Calculated properties

Q: What does DD-r2SCANH give for I3InNa2 (Immm)?
A: The calculated band gap is 3.68 eV.

Measurements on O2Ru (P42/mnm) find a volume of 10.45 Å³/atom (diffraction).
Task: estimate the GAM result for rutile-type O2Ru.
Answer: volume 10.9 Å³/atom

Q: What does PET-MAD-S 1.6 (machine-learned potential) give for TaAg2Cu3 (P4mm) (at 16 GPa)?
A: The volume is 13.1 Å³/atom.

Q: What does PBEsol give for AlCa2F8 (C2/m)?
A: The bulk modulus is 72 GPa.

Q: What does PET-OMat-S (machine-learned potential) give for AuBaSi (P63/mmc)?
A: The formation energy is -0.59 eV/atom.

Measurements on BaS3 (P-421m) find a band gap of 2.51 eV (nanostructure, diffuse reflectance).
Task: estimate the PBEsol+D3 result for BaS3 (Aea2).
Answer: calculated band gap 0.89 eV

Task: estimate the revTPSS result for TiNb3 (P4/mmm).
Answer: volume 17.4 Å³/atom

Task: estimate the HISS+SOC result for Cl6CsI (R-3m).
Answer: calculated smallest direct gap 2.613 eV

Task: estimate the PBEsol result for C4Nb3Zr (Pmmm).
Answer: formation energy -0.71 eV/atom

Q: What does PBEsol give for Ru7Ti (Cmm2)?
A: The volume is 13.5 Å³/atom.

Q: What does PET-MAD-S 1.6 (machine-learned potential) give for ScW5 (Cmmm)?
A: The formation energy is 0.03 eV/atom.

Task: estimate the PBEsol+DMFT result for Au5Mo (P2/m).
Answer: calculated band gap 0.00 eV

Task: estimate the SevenNet-0 (machine-learned potential) result for FeNiP (P-62m).
Answer: lowest optical phonon at the zone centre (negative if imaginary) 58.36 cm⁻¹

Task: estimate the HSE06 result for CeCoFeP2 (I-4m2).
Answer: density of states within about 0.4 eV of the Fermi level 0.564 states/eV per atom

Task: estimate the WC result for Cu3GeN (Pm-3m).
Answer: formation energy 0.31 eV/atom

Experimentally, TeZn (P63mc) has a band gap of 2.3 eV (nanostructure, micro-photoluminescence of single nanowires at room temperature).
Task: estimate the vdW-DF3-opt1 result for hexagonal TeZn (P63mc) (+1.8% shear strain between [1-100] and [11-20]).
Answer: calculated smallest direct gap 1.147 eV

Q: What does MEAM (force field) give for Cu3Au-type NiPt3 (+4.5% shear strain between [110] and [001])?
A: The energy relative to the unstrained cell is 7.750 meV/atom and the shear stress is 3.923 GPa.

Task: estimate the HSE06 result for CuRu2 (R32).
Answer: calculated band gap 0.00 eV

Q: What does SevenNet-0 (machine-learned potential) give for AuBa4Cl2CuO4 (C2/m)?
A: The transverse speed of sound in a polycrystal is 1.717 km/s and the elastic Debye temperature is 193.8 K.

Q: What does r²SCAN give for NaSrZnBi (F-43m)?
A: The formation energy is -0.48 eV/atom.

Task: estimate the HSE06 result for trigonal AgC2N3 (P3121).
Answer: calculated band gap 4.53 eV

Task: estimate the r²SCAN result for Cs2KAc3Te6 (C2/m) (remark: doubtful).
Answer: mean electron effective mass 0.51 m_e

Task: estimate the PBEsol result for Ba2IN2 (C2/c).
Answer: formation energy -1.18 eV/atom

Q: What does HSE12+SOC give for ordered SrInP0.5As0.5 (P-6m2)?
A: The volume is 28.6 Å³/atom.

Q: What does PET-MAD-S 1.6 (machine-learned potential) give for Ga2NP (R3m) (+1% uniaxial strain along [1-100])?
A: The energy relative to the unstrained cell is 0.803 meV/atom and the uniaxial stress, positive in tension is 1.614 GPa.

Q: What does MACE-MPA-0 (machine-learned potential) give for GeNi2Pd (P4/mmm)?
A: The formation energy is -0.26 eV/atom.

Task: estimate the SCAN result for Ge2Ni2PdW (P4mm) (remark: doubtful: it includes the strain energy of another functional's geometry).
Answer: formation energy -0.13 eV/atom

Task: estimate the r²SCAN result for AlCo2Ta (Fm-3m) (-2.25% uniaxial strain along [110], other dimensions held).
Answer: lowest optical phonon at the zone centre (negative if imaginary) 206.9 cm⁻¹

Q: What does PBEsol give for ScIn2AuO6 (P-1) (remark: doubtful)?
A: The hole mass (harmonic mean over directions) is 1.777 m_e.

Task: estimate the HSE06 result for CuIr2Zn (C2/m).
Answer: lowest optical phonon at the zone centre (negative if imaginary) 94.72 cm⁻¹

Q: What does PET-MAD-S 1.6+D3(BJ) (machine-learned potential) give for Br4LiY (C2/m)?
A: The volume is 29.2 Å³/atom.

Q: What does PBEsol give for GaO4Ta (Cmmm)?
A: The mean electron effective mass is 0.60 m_e.